DFT results

Q: What does DFT-PBEsol give for K2MnGeF6 (R-3)?
A: The lowest optical phonon at the zone centre (negative if imaginary) is -27.05 cm⁻¹.

Task: estimate the DFT-PBEsol result for Ba2TiSe4 (I4/mmm).
Answer: elastic constant C33 98.83 GPa, elastic constant C44 18.30 GPa, Poisson's ratio (Hill average) 0.300, longitudinal speed of sound in a polycrystal 4.003 km/s, transverse speed of sound in a polycrystal 2.139 km/s and elastic Debye temperature 234.7 K

Q: What does DFT-HSE06 give for the (001) surface plane of Bi2O2Se (bismuth oxyselenide) (C2/c) (thickness t = 11.5 Å)?
A: The computed smallest direct gap is 2.663 eV.

Q: What does DFT-PBEsol give for the Ta2Mo (110) surface (I4/mmm) (thickness t = 6.8 Å)?
A: The surface energy is 2.89 J/m2.

Experiment gives undoped HgO (Pnma) a band gap of 2.2 eV (at an unstated temperature).
Q: What does vdW-DF-cx give for Se substituting for Hg (Se(Hg)) in orthorhombic mercuric oxide (1 of 16 replaced)?
A: The computed widest gap near the Fermi level is 0.653 eV and the computed gap between filled and empty levels is 0.323 eV.

Q: What does DFT-HSE06 give for Sc3NiAu2 (P-3m1) (remark: doubtful: it includes the strain energy of another functional's geometry)?
A: The formation energy is -0.71 eV/atom.

Task: estimate the r2SCAN+rVV10 result for Sb substituting for S (Sb(S)) (site 7 of 8) in TiSn3S8 (P3m1) (1 of 24 replaced).
Answer: substitution energy 2.44 eV

Task: estimate the DFT-r2SCAN result for HfPt4S2Se8 (P-3m1).
Answer: computed widest gap near the Fermi level 0.303 eV and computed gap between filled and empty levels 0.303 eV

Task: estimate the DFT-r2SCAN result for Ge substituting for Sn (Ge(Sn)) in ordered Fe2CoSn0.5Si0.5 (P-4m2) (x_Ge = 25%).
Answer: lattice constant a 4.046 Å, lattice constant c 5.799 Å, mean distance from the doped site to its 14 nearest neighbours 2.644 Å and change in volume per atom -1.831 %

Q: What does PET-MAD-S 1.6 (machine-learned potential) give for Ra2ZnBi2 (Ibam)?
A: The bulk modulus is 32 GPa.

Task: estimate the DFT (LDA) result for a neutral missing N atom (v(N)) in ordered Hg0.5Zn0.5C2N2Se2 (P1) (28-site supercell, all Δμ = 0 relative to the elemental phases) (remark: doubtful: it includes the strain energy of another functional's geometry).
Answer: formation energy 3.55 eV

Task: estimate the DFT-HSE06 result for the PtPd5 (100) surface (C2/m) (thickness t = 4.5 Å).
Answer: computed band gap 0.00 eV